Computed values

At the LDA level, ordered Zr0.5Ti0.5PtSi (space group R3m, #160) shows a calculated min. direct gap of 1.318 eV.

According to HSE06, SrK6F8 (strontium potassium fluoride) (space group R-3, #148) has a calculated min. direct gap of 7.514 eV.

At the PBEsol level, C2N2Se3 (space group Pnma, #62) (cell parameters taken from C2N2S3) shows a calculated min. direct gap of 1.702 eV.

According to DD-r2SCANH, C10H16N2O3S4 (space group C2/c, #15) has a calculated min. direct gap of 5.134 eV.

At the M06-SX level, tetradymite (Bi2Te2S) (space group R-3m, #166) (shear strain of +6.75% between the [1-100] and [0001] directions) shows a calculated min. direct gap of 0.786 eV. In the lab, unstrained Bi2Te2S (R-3m) shows a band gap of 0.22 eV (polycrystal, from the Seebeck coefficient against temperature).

According to DSH, K2CaPbCl6 (potassium calcium lead chloride) (space group Fm-3m, #225) has a calculated min. direct gap of 6.849 eV and an optical transition energy (median) of 10.95 eV.

According to B3LYP, Ge6SnSe8 (space group R-3, #148) has a calculated min. direct gap of 1.350 eV.

According to HSE06+D3, C2N2Te2 (space group P212121, #19) (at a pressure of 1 GPa) has a calculated min. direct gap of 3.087 eV.